{"compound": "Se2S", "space_group": "P1", "method": "HSE06+D3", "computed band gap Eg [eV]": 2.4}
{"compound": "orthorhombic CuHg2AlTe4", "space_group": "Pmn2_1, orthorhombic", "system": "-1% uniaxial strain along [100]", "method": "GW (G0W0@HSE06)", "computed band gap Eg [eV]": 0.9}
{"compound": "orthorhombic Cu2GeS3 (copper germanium sulphide)", "space_group": "Imm2, orthorhombic", "system": "+3% biaxial strain in the (100) plane", "experiment": "unstrained Cu2GeS3 (Cc): band gap 1.59 eV (exciton photoluminescence)", "method": "DFT (PBEsol)", "computed band gap Eg [eV]": 0.0}
{"compound": "monoclinic SOI2", "space_group": "P2_1/m, monoclinic", "method": "HSE06+D3(BJ)", "computed band gap Eg [eV]": 1.8}
{"compound": "TiMoReSe6", "space_group": "Cm", "system": "-1.2% biaxial strain in the (010) plane", "method": "optB88-vdW", "computed band gap Eg [eV]": 0.0}
{"compound": "Ca3Zn2Ga", "space_group": "P-3m1", "system": "-0.5% biaxial strain in the (10-10) plane", "method": "DFT (PBEsol)", "computed band gap Eg [eV]": 0.0}
{"compound": "2H-YCuO2", "system": "+2.4% biaxial strain in the (10-10) plane", "experiment": "unstrained YCuO2 (phase not stated): optical gap 3.5 eV", "method": "GW (G0W0@HSE06)", "computed band gap Eg [eV]": 4.2}
{"compound": "orthorhombic LiSb3O4Cl2", "space_group": "Amm2, orthorhombic", "method": "hybrid DFT (HSE06)", "computed band gap Eg [eV]": 2.9}
{"compound": "perovskite bismuth indate", "space_group": "Pna2_1, orthorhombic", "method": "DFT (r2SCAN)", "computed band gap Eg [eV]": 3.4}
{"compound": "rhombohedral MnNi7", "space_group": "R-3m, rhombohedral", "system": "on the lattice of MnPd7", "method": "DFT (r2SCAN)", "computed band gap Eg [eV]": 0.0}
{"compound": "monoclinic C14H8N2", "space_group": "P2_1, monoclinic", "system": "at 3 GPa", "method": "HSE06+D3(BJ)", "remark": "doubtful: the cell isn't fully relaxed", "computed band gap Eg [eV]": 3.0}
{"compound": "Mg2Hg3S2Te3", "space_group": "R3m", "method": "DFT (LDA)", "computed band gap Eg [eV]": 0.0}
{"compound": "ScTiP2", "space_group": "P4/mmm", "method": "hybrid DFT (HSE06)", "computed band gap Eg [eV]": 0.0}
{"compound": "Ba2GaO3Br", "space_group": "P4/nmm", "method": "DFT (r2SCAN)", "computed band gap Eg [eV]": 2.2}
{"compound": "tetragonal CsNa2AsO4", "space_group": "I-42m, tetragonal", "method": "DFT (PBEsol)", "computed band gap Eg [eV]": 3.4}
{"compound": "tetragonal TiAu6Zn", "space_group": "P4/mmm, tetragonal", "method": "hybrid DFT (HSE06)", "remark": "doubtful: it relaxed to a cell whose proportions differ from the given one's by over 8%", "computed band gap Eg [eV]": 0.0}
{"compound": "hexagonal boron nitride", "system": "-3% biaxial strain in the (0001) plane", "experiment": "unstrained BN (hexagonal, P63/mmc): band gap 6.4 eV (approximate)", "method": "GW (G0W0@PBEsol)", "computed band gap Eg [eV]": 5.4}
{"compound": "Cd3PbSeTe3", "space_group": "P3m1", "system": "on the lattice of Cd3HgSeTe3", "method": "hybrid DFT (HSE06)", "computed band gap Eg [eV]": 1.1}
{"compound": "monoclinic Cu2MoO4", "space_group": "C2/c, monoclinic", "method": "GW (G0W0@HSE06)", "computed band gap Eg [eV]": 2.2}
{"compound": "γ′-Ni3Al", "space_group": "Pm-3m", "system": "+1% biaxial strain in the (001) plane", "experiment": "unstrained Ni3Al (Cu3Au type, Pm-3m): band gap 0 eV (a metal, no gap)", "method": "OFR2", "computed band gap Eg [eV]": 0.0}
{"compound": "B3N2P", "space_group": "Fmm2", "system": "at 2 GPa", "method": "GFN1-xTB (tight binding)", "computed band gap Eg [eV]": 0.3}
{"compound": "tetragonal FeAu5Ag2", "space_group": "I4/mmm, tetragonal", "method": "hybrid DFT (HSE06)", "computed band gap Eg [eV]": 0.0}
{"compound": "tetragonal Sr3Ga2O6", "space_group": "I4/mmm, tetragonal", "method": "DFT (r2SCAN)", "computed band gap Eg [eV]": 1.7}
{"compound": "cubic SiC2N4", "space_group": "Pn-3m, cubic", "system": "+3.6% biaxial strain in the (111) plane, other dimensions held", "method": "DFT (r2SCAN)", "computed band gap Eg [eV]": 4.6}
{"compound": "moissanite-6H (carborundum)", "system": "started as P63mc", "experiment": "band gap 2.86 eV (6H, 300 K)", "method": "DFT (r2SCAN)", "computed band gap Eg [eV]": 2.4}
{"compound": "monoclinic K4AuCuAsP", "space_group": "Cm, monoclinic", "method": "rSCAN", "computed band gap Eg [eV]": 1.3}
{"compound": "tetragonal CaAuZn2Ga", "space_group": "I4mm, tetragonal", "system": "on the lattice of SrAuZn2Ga", "method": "PBEsol+D3(BJ)", "computed band gap Eg [eV]": 0.0}
{"compound": "V2MoSe8", "space_group": "Cmm2", "method": "hybrid DFT (HSE06)", "computed band gap Eg [eV]": 0.0}
{"compound": "triclinic GaSeS", "space_group": "P-1, triclinic", "method": "DD-RSH-CAM", "computed band gap Eg [eV]": 1.8}
{"compound": "WC-type molybdenum monocarbide", "system": "+0.75% biaxial strain in the (0001) plane", "experiment": "unstrained MoC (NaCl type, Fm-3m): band gap 0 eV (a metal, no gap)", "method": "HISS", "computed band gap Eg [eV]": 0.0}
{"compound": "Rb2AgP", "space_group": "Cmcm", "method": "hybrid DFT (HSE06)", "computed band gap Eg [eV]": 1.8}
{"compound": "triclinic C7H10Se5", "space_group": "P1, triclinic", "method": "rVV10", "computed band gap Eg [eV]": 1.3}